DFT results

[r2SCAN+D3(BJ)] GeS2 in P42/nmc, no. 137: calculated density = 3.425 g/cm^3, average nearest-neighbor distance = 2.233 Å, a-axis length = 3.473 Å, c = 10.99 Å, shortest Ge nearest-neighbor distance = 2.233 Å; vs measured: a = 3.469, c = 10.975 Å (powder, Rietveld refinement); GeS2 (orthorhombic, Fdd2): density = 2.94 g/cm³ (single crystal)
[hybrid DFT (HSE06)] CsBaF3 in R3c: calculated density = 4.299 g/cm^3, average nearest-neighbor distance = 2.657 Å, a-axis length = 7.093 Å, c = 17.41 Å, Cs-site bond length averaged over the 6 nearest neighbours = 3.092 Å
[r2SCAN+rVV10] Sc4Te3 in R-3m, no. 166: calculated density = 5.186 g/cm^3, average nearest-neighbor distance = 2.903 Å, a-axis length = 3.974 Å, c = 39.51 Å, Te-site bond length averaged over the 6 nearest neighbours = 2.912 Å
[DFT (r2SCAN)] Ti6Zr3C2N in C2/m, no. 12: calculated density = 5.297 g/cm^3, average nearest-neighbor distance = 2.140 Å, a-axis length = 7.739 Å, b-axis lattice constant = 8.660 Å, c = 5.617 Å, conventional-cell β = 94.05 deg